{"formula": "In6PAs5", "sg": "C222, orthorhombic", "xc": "SOGGA11", "bulk modulus K [GPa]": 56}
{"formula": "NbAl3O7", "sg": "Pnma, orthorhombic", "xc": "hybrid DFT (HSE06)", "remark": "doubtful: the cell is unstable against strain in DFT", "bulk modulus K [GPa]": 61}
{"formula": "Al2ZnNi3", "sg": "P4/mmm, tetragonal", "xc": "PET-OMat-S (machine-learned potential)", "bulk modulus K [GPa]": 154}
{"formula": "ZrNb2AlC2", "sg": "P63/mmc", "xc": "PET-OMAD-S (machine-learned potential)", "bulk modulus K [GPa]": 170}
{"formula": "CrMo6Ti", "sg": "Cmmm, orthorhombic", "xc": "SevenNet-0 (machine-learned potential)", "bulk modulus K [GPa]": 224}
{"formula": "Li2RbCsTe2", "sg": "P4mm, tetragonal", "xc": "DFT (LDA)", "bulk modulus K [GPa]": 21}
{"formula": "AlAgMg2Se4", "sg": "I-42m, tetragonal", "xc": "MACE-MPA-0+D3(BJ) (machine-learned potential)", "bulk modulus K [GPa]": 54}
{"formula": "Pb2CdMgCs4", "sg": "C2/m, monoclinic", "xc": "SOGGA", "bulk modulus K [GPa]": 11}
{"formula": "TiBi2SrO6", "sg": "R3, rhombohedral", "xc": "MACE-MPA-0 (machine-learned potential)", "bulk modulus K [GPa]": 73}
{"formula": "V7Cu", "sg": "Im-3m", "xc": "PET-OMAD-S (machine-learned potential)", "bulk modulus K [GPa]": 170}
{"formula": "Pd2PtAl5", "sg": "I4/mmm, tetragonal", "case": "at the lattice parameters of Al5PtNi2", "xc": "DFT-PBEsol", "bulk modulus K [GPa]": 227}
{"formula": "Ag2UBa2S5", "sg": "C2/m, monoclinic", "xc": "PET-OMat-S+D3(BJ) (machine-learned potential)", "bulk modulus K [GPa]": 51}
{"formula": "rock-salt GeSe", "case": "external pressure of 2 GPa", "xc": "rev-vdW-DF2", "bulk modulus K [GPa]": 68, "experiment": "GeSe (Pnma) at ambient pressure: bulk modulus 37.9 GPa"}
{"formula": "WCdBa2O6", "sg": "Fm-3m, cubic", "case": "at the lattice parameters of Ba2MnWO6", "xc": "DFT-PBEsol", "bulk modulus K [GPa]": 187}
{"formula": "Cu5Fe", "sg": "Cmmm", "xc": "PET-OMat-S (machine-learned potential)", "bulk modulus K [GPa]": 141}
{"formula": "CrSeS", "sg": "P3m1, trigonal", "case": "at the lattice parameters of VSeS", "xc": "r2SCAN+rVV10", "bulk modulus K [GPa]": 45}
{"formula": "Ge2SSe", "sg": "P4/mmm", "xc": "PET-OMAD-S (machine-learned potential)", "bulk modulus K [GPa]": 65}
{"formula": "CdCu2SiSSe3", "sg": "Cm, monoclinic", "xc": "PET-OMat-S (machine-learned potential)", "bulk modulus K [GPa]": 63}
{"formula": "C24H15F6O8PTe8", "sg": "P-1, triclinic", "xc": "r2SCAN+D3(BJ)", "remark": "doubtful: the cell is unstable against strain in DFT", "bulk modulus K [GPa]": 16}
{"formula": "B4AlP3As2", "sg": "Imm2, orthorhombic", "xc": "DFT (r2SCAN)", "bulk modulus K [GPa]": 136}
{"formula": "AlHgY2", "sg": "P4/mmm, tetragonal", "xc": "DFT (r2SCAN)", "bulk modulus K [GPa]": 69}
{"formula": "In2V3Ta3", "sg": "I4mm, tetragonal", "xc": "DFT (r2SCAN)", "bulk modulus K [GPa]": 155}
{"formula": "Zr5Zn", "sg": "P4/mmm", "xc": "DFT (r2SCAN)", "bulk modulus K [GPa]": 95}
{"formula": "Na2Cs4SbP", "sg": "P-6m2, hexagonal", "xc": "PET-MAD-S 1.6 (machine-learned potential)", "bulk modulus K [GPa]": 12}